DFT-LDA run on cubic perovskite lead zirconate finished: volume = 14 Å³/atom [measured: PbZrO3 (Pbam): volume = 14.27 Å³/atom (100 K, diffraction)]
MACE-MPA-0 (machine-learned potential) run on orthorhombic HfZr3O8 in Pmmm, no. 47 finished: volume = 11 Å³/atom
PET-OMat-S (machine-learned potential) run on trigonal MnHgPI in P3m1, no. 156 finished: volume = 26 Å³/atom
DFT (PBEsol) run on famatinite Cu3SbS4 in I-42m, no. 121, +1% isotropic strain within the (001) plane finished: volume = 19 Å³/atom [measured: unstrained Cu3SbS4 (I-42m): volume = 19.49 Å³/atom (diffraction)]
r2SCAN meta-GGA run on L12 PdCu3 in Pm-3m, no. 221, +2% isotropic strain within the (001) plane finished: volume = 13 Å³/atom [measured: unstrained PdCu3 (Pm-3m): volume = 12.56 Å³/atom (diffraction)]
DFT-LDA run on rhombohedral nickel(II) sulfide finished: volume = 13 Å³/atom [measured: volume = 14.02 Å³/atom (diffraction)]
GFN1-xTB (tight binding) run on hexagonal ScB5P6 in P-62m, no. 189 finished: volume = 15 Å³/atom
DFT (PBE) run on tetragonal Rb3K3Ag2O2 in P-4m2, no. 115 finished: volume = 34 Å³/atom
SevenNet-0 (machine-learned potential) run on orthorhombic Ni2InSb in Pmn21, no. 31 finished: volume = 17 Å³/atom
rVV10 run on SnGe7Se8 in Cm, +2.4% biaxial strain in the (001) plane finished: volume = 26 Å³/atom
DFT-LDA run on rhombohedral barium titanate finished: volume = 12 Å³/atom [measured: volume = 12.84 Å³/atom (diffraction)]
optB88-vdW run on monoclinic ZrI4 (zirconium tetraiodide) in P2/c, no. 13 finished: volume = 42 Å³/atom
PBE+U run on hexagonal Na3Ag3NiO4 in P63mc, no. 186 finished: volume = 16 Å³/atom
PET-OMAD-S (machine-learned potential) run on ZrO2 in Pca21 finished: volume = 11 Å³/atom [measured: volume = 11.28 Å³/atom (diffraction)]
DFT (PBE) run on InGaAlP3 in Cm, -1.5% uniaxial strain along [010] finished: volume = 22 Å³/atom
DFT (PBEsol) run on HfMoSe4 in Cmmm finished: volume = 23 Å³/atom
DFT (PBE) run on orthorhombic GdPt2AgZn2 in Imm2, no. 44, +2.4% isotropic strain within the (001) plane finished: volume = 18 Å³/atom
DFT (PBEsol) run on monoclinic Cd4SSe3 in Cm, no. 8 finished: volume = 27 Å³/atom
r2SCAN meta-GGA run on Na2O in Pn-3m finished: volume = 21 Å³/atom [measured: Na2O (Fm-3m): volume = 14.25 Å³/atom (diffraction)]
rSCAN run on B2 SiRu finished: volume = 12 Å³/atom
DFT-LDA run on cinnabar cadmium telluride in P3121, no. 152 finished: volume = 29 Å³/atom [measured: CdTe (F-43m): volume = 34.01 Å³/atom (diffraction)]
MACE-MPA-0 (machine-learned potential) run on trigonal Cd6S2Se3Te in P3m1, no. 156 finished: volume = 30 Å³/atom
PET-OMat-S (machine-learned potential) run on tetragonal CaCu2P2 in I4/mmm, no. 139 finished: volume = 16 Å³/atom
optB88-vdW run on rhombohedral ZrNbCSi in R3m, no. 160 finished: volume = 15 Å³/atom
GFN1-xTB (tight binding) run on tetragonal Ti4NbN5 in I4/m, no. 87 finished: volume = 9 Å³/atom
PET-OMat-S (machine-learned potential) run on rhombohedral LuMnNi4In2 in R-3m, no. 166, +0.8% isotropic strain within the (0001) plane finished: volume = 15 Å³/atom
SevenNet-l3i5 (machine-learned potential) run on monoclinic RhCoPt2 in C2/m, no. 12, [001] axis strained uniaxially by -2% finished: volume = 14 Å³/atom
DFT (PBE) run on ThCr2Si2-type BaCo2As2 in I4/mmm, no. 139 finished: volume = 20 Å³/atom
PET-OMAD-S (machine-learned potential) run on In4S5Se in C2 finished: volume = 23 Å³/atom
r2SCAN meta-GGA run on hexagonal CaHgOS in P63mc, no. 186, +1.6% isotropic strain within the (0001) plane finished: volume = 20 Å³/atom
PET-OMat-S (machine-learned potential) run on orthorhombic InAg3O2 in Cmme, no. 67, at a pressure of 6 GPa finished: volume = 17 Å³/atom
PBE+D3(BJ) run on trigonal Sn2Ge2S7Se in P3m1, no. 156, at a pressure of 8 GPa finished: volume = 18 Å³/atom